DFT results

## Cd2Ti3 (R-3m), on the lattice of Ti3Al2
r2SCAN results
DOS within ~0.2 eV of EF: 0.814 states/eV per atom
spin polarization ratio near the Fermi energy: 2.38 %
largest on-site spin moment: 0.937 Bohr magnetons

## In4SbP3 (Cm)
r2SCAN results
wavenumber of the lowest-lying optical phonon at the Brillouin zone centre (negative if imaginary): 37.22 cm-1

## Hf3Fe2Ni (P4/mmm)
PBEsol results
remark: without LO-TO splitting
highest-frequency Γ mode without LO–TO splitting: 225 cm-1

## Mo5Nb4Ta2W (Cm)
SevenNet-l3i5 (machine-learned potential) results
compression modulus: 225 GPa

## B2O6SrTl (R-3)
LDA results
enthalpy of formation: -2.3 eV per atom

## Ni6SbTa (Cmmm)
PET-OMat-S (machine-learned potential) results
compression modulus: 190 GPa

## Ge2S2SeTe (P3m1)
rVV10 results
DOS within ~0.2 eV of EF: 0.413 states/eV per atom

## ZnTl2SiP4 (I-42m)
WC results
remark: without LO-TO splitting
highest-frequency Γ mode without LO–TO splitting: 442 cm-1

## BaCuSe3Y (P2_1/m)
PBEsol results
calculated bandgap energy: 0.5 eV

## ilmenite-type MnNiO3, -2% biaxial strain in the (0001) plane
HSE06 results
calculated bandgap energy: 3.6 eV
lab value: MnNiO3 (rhombohedral, R-3): band gap = 2.2 eV (nanostructure, UV-visible absorption)

## Mo2W (Fmmm), on the lattice of NbMo2
PBEsol results
DOS within ~0.2 eV of EF: 0.597 states/eV per atom
average Fermi velocity: 7.051 10⁵ m/s

## NbTe4W (Cm)
rVV10 results
wavenumber of the lowest-lying optical phonon at the Brillouin zone centre (negative if imaginary): 76.93 cm-1

## Hf2KO6Sr (P4/mmm), on the lattice of KSrNb2O6
r2SCAN results
DOS within ~0.2 eV of EF: 0.643 states/eV per atom

## AuNi2Sr2 (Immm)
BEEF-vdW results
volume: 23 Å^3/atom

## PbSn5Te6 (P-31m)
LDA results
compression modulus: 45 GPa

## CHf2Si (P6_3/mmc), on the lattice of Hf2SiN
HSE06 results
wavenumber of the lowest-lying optical phonon at the Brillouin zone centre (negative if imaginary): 70.35 cm-1